Computed values

## fergusonite NbYO4 (space group C2/c)
r2SCAN+D3(BJ)-ATM results
calculated widest band gap in the vicinity of the Fermi level: 4.134 eV
calculated energy gap between occupied and unoccupied states: 4.134 eV
measured: optical gap 4.4 eV (luminescence excitation spectrum)

## orthorhombic NiNbTi (space group Ima2), neutral Nb vacancy (V_{Nb}), 24-atom supercell, elemental reference states
DFT (PBEsol) results
formation enthalpy: 2.60 eV

## SnSe (space group P21/m)
hybrid DFT (HSE06) results
calculated energy band gap: 0.57 eV
measured: SnSe (orthorhombic Pnma layered): band gap 0.83 eV (295 K, near-infrared absorption spectroscopy)

## monoclinic Sn3GeSi2 (space group Cm)
DFT (r2SCAN) results
enthalpy of formation: 0.12 eV per atom

## trigonal Sc6O (space group P-31m), neutral O vacancy (V_{O}), supercell size: 28 atoms
DFT (r2SCAN) results
DOS within ~0.4 eV of E_F: 1.418 states/eV per atom

## orthorhombic In2PtCu3Ce4 (space group Amm2)
hybrid DFT (HSE06) results
remark: doubtful: it includes the strain energy of another functional's geometry
enthalpy of formation: -0.48 eV per atom

## Ag2CdGeTe3S (space group P1)
r2SCAN+D3(BJ) results
calculated energy band gap: 0.57 eV

## tetragonal InCu2Sc2 (space group P4/mbm), (101) slab, 12.3 Å thick layer
r2SCAN+SOC results
remark: doubtful: it includes the strain energy of another functional's geometry
surface energy per unit area: 1.51 J/m^2

## hexagonal IrScY (space group P-62m), (10-10) slab, 12.2 Å thick layer
hybrid DFT (HSE06) results
calculated energy band gap: 0.00 eV

## orthorhombic HfLi2Cs2Se4 (space group C222)
HSE06+SOC results
calculated widest band gap in the vicinity of the Fermi level: 3.562 eV
calculated energy gap between occupied and unoccupied states: 3.562 eV

## γ-TaNO, Ir-on-Ta substitution (Ir_{Ta}) (next to 3 N and 3 O), substituted fraction x = 1/12
DFT (PBEsol) results
remark: doubtful: it relaxed to a cell whose proportions differ from the given one's by over 8%
ΔE_sub: 7.57 eV

## trigonal Hf2CN4 (space group P-3m1), (10-11) slab, 14.2 Å thick layer
WC results
remark: doubtful: it includes the strain energy of another functional's geometry
surface energy per unit area: 1.03 J/m^2

## monoclinic Tl3Cs2Cl5 (space group C2/m), (100) slab, 13.3 Å thick layer
DFT (r2SCAN) results
ionization potential (IP): 5.42 eV

## Ti6C2O (space group P42/mnm), (001) surface, 18.3 Å film
DFT (PBEsol) results
DOS within ~0.2 eV of E_F: 0.730 states/eV per atom

## hexagonal GaAuZr (space group P-6m2)
r2SCAN+SOC results
DOS within ~0.2 eV of E_F: 0.286 states/eV per atom

## YZr2Pd9 (space group P4/mmm), neutral Pd vacancy (site 2 of 4), 24-atom cell, from the pure elements
optB88-vdW results
remark: doubtful: it includes the strain energy of another functional's geometry
formation enthalpy: 2.16 eV

## orthorhombic Cu3MgSr2As4 (space group C222), Mn-on-Cu substitution (Mn_{Cu}) (5-fold site), substituted fraction x = 1/9
hybrid DFT (HSE06) results
remark: doubtful: it includes the strain energy of another functional's geometry
ΔE_sub: 0.06 eV

## tetragonal AgNbHf2 (space group P4/mmm), neutral Hf vacancy (V_{Hf}), supercell size: 32 atoms
MVS results
DOS within ~0.4 eV of E_F: 0.943 states/eV per atom

## TaW2Mo (space group Fm-3m), (110) surface, 9.0 Å film
DFT (r2SCAN) results
work function Φ: 4.71 eV

## cubic ZnAuPdSc (space group F-43m), (110) slab, 13.5 Å thick layer
DFT (PBEsol) results
DOS within ~0.2 eV of E_F: 0.526 states/eV per atom

## Li2HfCl6 (space group R-3), sheet, 3 layers
r2SCAN+D3(BJ) results
cleavage energy E_cl: 0.21 J/m^2

## rhombohedral NbLiO3 (space group R3c), Si-on-Li substitution (Si_{Li}), substituted fraction x = 1/8
DFT (r2SCAN) results
total spin moment per cell: 3 Bohr magnetons
maximum site-projected spin moment: 0.267 Bohr magnetons

## Hf3Pd4Ge2Si2 (space group C2/m), Ta substituting for Hf (13-fold site), 1 in 9
hybrid DFT (HSE06) results
ΔE_sub: 1.68 eV

## HfPt2NiSi4 (space group Pm), neutral Pt vacancy (10-fold site), 32-atom cell
hybrid DFT (HSE06) results
DOS within ~0.4 eV of E_F: 0.282 states/eV per atom